First-principles data

B2 ScPt (Pm-3m), (110) surface by r²SCAN -> work function Φ 3.65 eV
orthorhombic SiHCl₃ (Pnma) by r2SCAN+rVV10 -> ρ 1.89 g/cc, energy relative to competing phases -11 meV atom⁻¹, cohesive energy per atom 3.36 eV per atom
hexagonal VNiB (P6̄2m) by r²SCAN -> theoretical band gap 0.00 eV
monoclinic Fe₅O₈ (C2/m) by r²SCAN -> largest local moment 3.70 μB, volume magnetization μ_0M 0.17 T, min(E_non-FM) − E_FM -350 meV per magnetic atom
orthorhombic InTaO₄ (P2₁2₁2) by r²SCAN -> mean atomic volume 12.1 A^3/atom [measured: InTaO4 (P2/c): volume 11.98 Å³/atom (diffraction)]
LiYb2Pb (Fm-3m) by r²SCAN -> ρ 8.57 g/cc, energy relative to competing phases 35 meV atom⁻¹, cohesive energy per atom 2.56 eV per atom, density of states at the Fermi energy 0.84 per eV per atom
zavaritskite (BiOF) (P4/nmm), element: Bi by PBEsol, harmonic -> minimum PBEsol ω_opt at Γ (< 0 if imaginary) -23 cm^-1, PBEsol wavenumber of the highest mode at q = 0 with no LO-TO correction 520 cm^-1, lowest phonon frequency at cell-doubling q-points (PBEsol, negative if imaginary) -59 cm^-1, largest imaginary phonon frequency from PBEsol (shown as negative, 0 if none) -59 cm^-1, maximum lattice vibrational frequency at the PBEsol level 566 cm^-1
tetragonal Re₂Al (I4/mmm) by GGA-PBE -> magnetic moment 0.00 μB/atom
tetragonal CsHgAs (P4/nmm) by r2SCAN+rVV10 -> magnetic moment 0.00 μB/atom
tetragonal Sr₂GdRuO₆ (I4/m) by r²SCAN -> mean atomic volume 13.9 A^3/atom
orthorhombic CoMn₂F₆ (Immm) by r2SCAN+U -> heat of formation -2.72 eV per atom
trigonal K₂LiAs₃Te₃O₁₈ (P321) by r2SCAN+rVV10 -> magnetic moment 0.00 μB/atom